Computed values

Within LDA, a freestanding sheet of 3R-MoSSe (R3m, rhombohedral) (2-layer slab) (remark: doubtful) is found to have an ionization energy of 6.04 eV.
The (11-20) surface plane of ilmenite CdSnO3 (8.2 Å slab) was studied in r²SCAN, where its ionization energy equals 7.07 eV.
Within r²SCAN, the (11-20) surface plane of InBNP (P3m1, trigonal) (10.1 Å slab) is found to have an ionization energy of 4.71 eV.
Within PBEsol, the (111) surface plane of antifluorite Na2O (12.8 Å slab) is found to have an ionization energy of 3.10 eV.
The (001) surface of SiGe (Pmma) (5.6 Å film, hydrogen-capped) was studied in PBEsol, where its ionization energy equals 5.26 eV.
Within HSE03, the (11-20) surface plane of In2NP (P3m1, trigonal) (9.7 Å slab) is found to have an ionization energy of 5.28 eV.
A freestanding sheet of BiSbTe3 (R3m, rhombohedral) (2-layer slab) was studied in PBE+D3(BJ) (remark: doubtful), where its ionization energy equals 4.87 eV.
Within r²SCAN, a freestanding sheet of WTe2 is found to have an ionization energy of 4.80 eV.
A freestanding sheet of CdI2-type NiO2 (layer number N = 1) was studied in LDA+U, where its ionization energy equals 9.05 eV.
The (11-20) surface plane of wurtzite InN (P63mc, hexagonal) (7.2 Å slab) was studied in PBEsol+D3, where its ionization energy equals 5.35 eV.
Within WC, the (100) surface plane of β-Ga2O3 (C2/m, monoclinic) (12.1 Å slab) is found to have an ionization energy of 7.09 eV.
A freestanding sheet of InSe (R3m, rhombohedral) (layer number N = 1) was studied in r2SCAN+D4, where its ionization energy equals 6.30 eV.
Within SCAN, the (10-10) surface plane of PbCdS2 (R-3m, rhombohedral) (6.9 Å slab) is found to have an ionization energy of 5.73 eV.
Within PBE+D3(BJ), a freestanding sheet of As2Se3 (R-3m, rhombohedral) (2-layer slab) is found to have an ionization energy of 5.12 eV.
The (001) surface plane of alpha-LiFeO2-type LiInO2 (4.6 Å slab) was studied in PBE, where its ionization energy equals 5.28 eV.
The (110) surface plane of SnHfO4 (I41md, tetragonal) (9.7 Å slab) was studied in PBE0@PBE, where its ionization energy equals 9.46 eV.
As measured, Ge2SSe (alloy, Pnma) has an ionisation energy of 5.6 eV (XPS). Within r²SCAN, a freestanding sheet of Ge2SSe (P21/m, monoclinic) (4-layer slab) is found to have an ionization energy of 4.92 eV.
Within LDA, a freestanding sheet of W2SSe2Te (Cm, monoclinic) (layer number N = 1) (remark: doubtful) is found to have an ionization energy of 5.05 eV.
A freestanding sheet of InGaS2 (P63mc, hexagonal) (2-layer slab) was studied in r2SCAN+D4 (remark: doubtful), where its ionization energy equals 6.65 eV.
A freestanding sheet of Ge2PBr (Pmn21, orthorhombic) (layer number N = 1) was studied in rSCAN, where its ionization energy equals 5.74 eV.
Within HSE06, the (100) surface plane of α-PbO2 (7.6 Å slab) is found to have an ionization energy of 8.63 eV.
Experiment gives CdTe (F-43m) an ionisation energy of 5.9 eV (photoemission threshold). Within r²SCAN, the (11-20) surface plane of wurtzite CdTe (11.7 Å slab) is found to have an ionization energy of 5.63 eV.
Within HSE06@PBE, a freestanding sheet of BP (P-6m2, hexagonal) (2-layer slab) (remark: doubtful) is found to have an ionization energy of 5.47 eV.
The (0001) surface of GaInO3 (R-3) (4.7 Å film) was studied in PBE+D4, where its ionization energy equals 5.26 eV.
Within HSE06@PBE, a freestanding sheet of SnPtSe4 (P21/m, monoclinic) (layer number N = 1) is found to have an ionization energy of 6.02 eV.
Within r2SCAN+D3(BJ), a sheet of BiSb3S3Te3 (Cm) (2 layers) (remark: doubtful) is found to have an ionization energy of 5.32 eV.
A film with its surfaces parallel to the (110) planes of BN (approximately 8 Å thick, with Al on the outermost B sites) was studied in LAK, where its ionization energy equals 2.85 eV.
The (010) surface plane of In2GaAl3P3As3 (Cm, monoclinic) (18.2 Å slab) was studied in r2SCAN+D3(BJ), where its ionization energy equals 5.49 eV.
The (100) surface plane of SnGeSi (Ima2, orthorhombic) (8.2 Å slab, dangling bonds saturated with H) was studied in PBE, where its ionization energy equals 4.52 eV.
Within r²SCAN, the (11-20) surface of In4AlP3Sb2 (R3m) (8.6 Å film) is found to have an ionization energy of 5.20 eV.
Experiment gives CdSe (wurtzite, P63mc) an ionisation energy of 6.62 eV (photothreshold). Within PBEsol, the (11-20) surface of CdSe (P63/mmc) (10.2 Å film) is found to have an ionization energy of 5.60 eV.
The (100) surface plane of IrSbS (Pmn21, orthorhombic) (3.8 Å slab) was studied in PBE0@PBE, where its ionization energy equals 5.62 eV.